First-principles data

With HISS, we obtain for Cu3Ti2 (I4/mmm, #139) a calculated band gap of 0.00 eV.
Calculations on CaCr2O5 (P21/m) with HSE06 (remark: not the ground state; doubtful) yield a calculated band gap of 0.98 eV.
With B3PW91, we obtain for Bi2GeO5 (Cmc21) (+3% biaxial strain in the (001) plane) a calculated band gap of 4.16 eV. In the lab, Bi2GeO5 (orthorhombic, Cmc21) shows an optical gap of 3.35 eV (powder, nanostructure, from absorption edge near 370 nm, nanosheet microflowers, UV-vis diffuse reflectance).
With GW (G0W0 from HSE06), we obtain for PbBr4 (C2/c, #15) (at 8 GPa) a calculated band gap of 2.31 eV.
With PBEsol, we obtain for Al5Te6 (C2/m) a calculated band gap of 0.00 eV.
With HSE06+D3, we obtain for PtZr3S2Se6 (P2/m, #10) a calculated band gap of 0.75 eV.
With r²SCAN, we obtain for Au2TeS (Cmc21) (remark: doubtful: it relaxed to a cell whose proportions differ from the given one's by over 8%) a calculated band gap of 0.00 eV.
Calculations on Sr4MgZnSb4 (Cm) (+1.5% biaxial strain in the (001) plane) with GW (G0W0 from PBEsol) yield a calculated band gap of 1.11 eV.
Calculations on GdSbO4 (P2/c, #13) with HSE12s yield a calculated band gap of 4.86 eV.
With rSCAN, we obtain for InCa (Pm-3m, #221) (on the lattice of CaLi) a calculated band gap of 0.00 eV.
Calculations on BiIn4Ag2SbSe4 (C222, #21) (on the lattice of Ag2In4BiSbTe4) with PBE0 yield a calculated band gap of 0.37 eV.
With HSE06+D3(BJ), we obtain for C3H5N3O8 (Cmc2_1, #36) (at 4 GPa) a calculated band gap of 5.48 eV.
With HSE06, we obtain for CaAl2S4 (I422) (+1.6% uniaxial strain along [100], other dimensions held) a calculated band gap of 4.61 eV. Experiment gives unstrained CaAl2S4 (Fddd) a band gap of 4.83 eV (single crystal, 13 K, optical absorption).
Calculations on CrSnInCl6 (P3, #143) with HSE06 yield a calculated band gap of 2.68 eV.
With r²SCAN, we obtain for Nb2TaAl (P4/mmm) a calculated band gap of 0.00 eV.
Calculations on C24H12B2N4S4 (P-1, #2) (at 1 GPa) with HSE06+D3(BJ) yield a calculated band gap of 1.24 eV.
Calculations on Ga4B2N4AsP (Cm) with HSE06 yield a calculated band gap of 1.90 eV.
Calculations on inverse perovskite Sr3GeO (Pnma, #62) (+1.2% uniaxial strain along [010]) with PBEsol0 (remark: doubtful: the k-mesh, or the interpolation on it, may be too coarse) yield a calculated band gap of 1.39 eV.
With vdW-DF-C09, we obtain for Zn4SnSe5 (I4/mmm, #139) (at 5 GPa) a calculated band gap of 0.00 eV.
With r2SCAN+rVV10, we obtain for C12H4I4O2S4 (P-1, #2) a calculated band gap of 0.00 eV.
With HSE06, we obtain for MgGe2O5 (P-1) a calculated band gap of 4.63 eV.
Calculations on CaO2 (I4/mmm) (at 8 GPa) with r²SCAN yield a calculated band gap of 3.56 eV.
Calculations on TaSn3S2Se6 (P3m1) (at 1.5 GPa) with HSE06+D3(BJ) yield a calculated band gap of 0.00 eV.
With HSE06, we obtain for SnFeRuZr (F-43m, #216) a calculated band gap of 1.28 eV.